* Zr2AgZn6 (space group P6/mmm): SG4 (remark: without LO-TO splitting) top optical phonon 237 cm⁻¹
* MgCuInTeS2 (space group Cm): MACE-MPA-0 (machine-learned potential) bulk modulus 53 GPa
* Ga5As3Se3 (space group Pmm2): PET-OMAD-S (machine-learned potential) bulk modulus 44 GPa
* sodium hydrogen difluoride (space group Pnnm): PBEsol volume 11.3 Å³ per atom [measured: NaHF2 (R-3m): volume = 11.98 Å³/atom (diffraction)]
* CdZnSe2 (space group R3m), (0001) in-plane biaxial strain of -1%: vdW-DF2 energy relative to the unstrained cell 1.533 meV/atom, mean in-plane stress, positive in tension -0.884 GPa
* CuAl2-type AgIn2, (110) in-plane biaxial strain of -4.5%: TM volume 20.7 Å³ per atom [measured: unstrained AgIn2 (I4/mcm): volume = 22.17 Å³/atom (diffraction)]
* Ca2AuN (space group R-3m): PBEsol (remark: doubtful) mean electron mass 0.13 electron masses
* K2ThSnS4 (space group P2/m), fixed Rb2ThSnS4 cell: PBEsol lowest optical phonon at the zone centre (negative if imaginary) 41.12 cm⁻¹
* RbAlC2O6 (space group R-3): PBEsol energy of formation -2.03 eV per atom
* Pb3GeS3Se (space group Pmmm): PET-OMAD-S (machine-learned potential) energy of formation -0.44 eV per atom
* WTaGe2Si2 (space group Cm): r2SCAN energy of formation -0.17 eV per atom
* SnGe2SeTeS (space group Cm): PBEsol volume 24.2 Å³ per atom